Calculations on cubic AgScO3 (space group Pm-3m) with GGA-PBEsol (remark: without LO-TO splitting) yield a highest zone-center phonon of 805 cm-1.
Calculations on BiAlPAs (space group P3m1) with AM05 yield a density of states within about 0.2 eV of the Fermi level of 0.132 states/eV per atom.
Experiment gives TiAl (L10 (γ), P4/mmm) a formation enthalpy of -75.3 kJ/mol (298 K). Calculations on rhombohedral TiAl (titanium aluminide) (space group R-3m) with PET-MAD-S 1.6 (machine-learned potential) yield a formation energy of -0.23 eV/atom.
With MEAM (force field), we obtain for monoclinic Fe4Cr (space group C2/m) (remark: without LO-TO splitting) a highest zone-center phonon of 273 cm-1.
With GGA-PBEsol, we obtain for a free-standing 2D crystal of HfSe2 (hafnium diselenide) an electron affinity of 5.03 eV.
Calculations on cubic GaMo (space group P213) (in the MoSi lattice) with r2SCAN meta-GGA yield a computed band gap of 0.00 eV.
Calculations on hexagonal GaInAl2O6 (space group P-6m2) with GGA-PBEsol yield a volume of 10.9 Å³/atom.
Calculations on trigonal ordered Cd0.25Zn0.75S (space group P3m1) (biaxially strained by +1.5% in the (0001) plane) with GGA-PBEsol yield a volume of 20.9 Å³/atom.
When BN (hexagonal (layered), P63/mmc) is measured, the smallest direct gap is 6.42 eV (film, 300 K, photocurrent excitation spectroscopy). Calculations on cubic BN (boron nitride) (space group F-43m) with HSE06 hybrid DFT yield a computed smallest direct gap of 10.49 eV.
With HSE06@PBE, we obtain for tetragonal ZrHfGeSiO8 (space group I-4) (+1.5% uniaxial deformation along [100]) a computed band gap of 6.01 eV.
With rSCAN, we obtain for rhombohedral In3Cu (space group R-3m) (remark: doubtful) a mean Fermi velocity of 11.57 10⁵ m/s.
With GGA-PBEsol, we obtain for orthorhombic NdOBr (neodymium oxybromide) (space group Cmme) a longest distance from O to its first shell of neighbours of 2.311 Å.
With DFT-LDA, we obtain for CuGaOTe (space group R3m) (at 2 GPa) a density of 7.668 g/cm³, a mean distance to the nearest neighbour of 2.287 Å and a mean distance from the Cu site to its 12 nearest neighbours of 2.819 Å.
Calculations on trigonal Li2SnF6 (lithium hexafluorostannate) (space group P-31m) (+0.5% uniaxial deformation along [11-20]) with PW91 yield a volume of 11.6 Å³/atom.
Experiment gives Mg0.5Zn0.5O (alloy) a band gap of 4.5 eV (film, metastable solid solution). Calculations on monoclinic ordered Mg0.5Zn0.5O (space group Pm) (biaxially strained by -1% in the (010) plane) with HSE06@PBE yield a computed band gap of 3.57 eV.
With WC, we obtain for cubic TiCu (space group Pm-3m) (in the CuZr lattice) a mean Fermi velocity of 2.813 10⁵ m/s and a largest spin moment on one atom of 0.618 μB.
With r2SCAN meta-GGA, we obtain for cubic AlPtMo6 (space group Pm-3) (remark: doubtful: it includes the strain energy of another functional's geometry) a formation energy of -0.19 eV/atom.
Calculations on trigonal Ni3Fe2 (space group P-3m1) (biaxially strained by -1.5% in the (0001) plane) with GGA-PBE yield a lattice constant a of 2.471 Å, a lattice constant c of 20.81 Å, a density of 8.682 g/cm³, a mean distance to the nearest neighbour of 2.471 Å, a shortest distance from Ni to its first shell of neighbours of 2.471 Å and a longest distance from Ni to its first shell of neighbours of 2.531 Å.
Calculations on a sheet of WSSe (-0.8% biaxial strain in its plane) with PET-MAD-S 1.6 (machine-learned potential) (remark: without LO-TO splitting) yield a highest zone-center phonon of 406 cm-1.
With r2SCAN meta-GGA, we obtain for RuCu9Al2 (space group P-3m1) (at 10 GPa) a lattice constant a of 4.020 Å, a lattice constant c of 9.845 Å, a density of 8.761 g/cm³, a mean distance to the nearest neighbour of 2.429 Å, a shortest distance from Cu to its first shell of neighbours of 2.405 Å and a longest distance from Cu to its first shell of neighbours of 2.848 Å.
Calculations on In2AlAs2Sb (space group P3m1) with GGA-PBEsol yield a volume of 28.3 Å³/atom.
Calculations on monoclinic ordered Ga0.25Al0.75As (space group Cm) with GGA-PBEsol yield a volume of 22.9 Å³/atom.
Calculations on hexagonal Co3Ti3GeSi2 (space group P-62m) (-1% uniaxial deformation along [1-100]) with MACE-MPA-0 (machine-learned potential) yield an energy relative to the unstrained cell of 0.681 meV/atom and a uniaxial stress, positive in tension of -1.645 GPa.
Calculations on trigonal ZnCdSSe (space group P3m1) (ε = -2.4% along [0001], all other strain components zero) with GGA-PBEsol yield an energy relative to the unstrained cell of 5.615 meV/atom and a uniaxial stress, positive in tension of -2.958 GPa.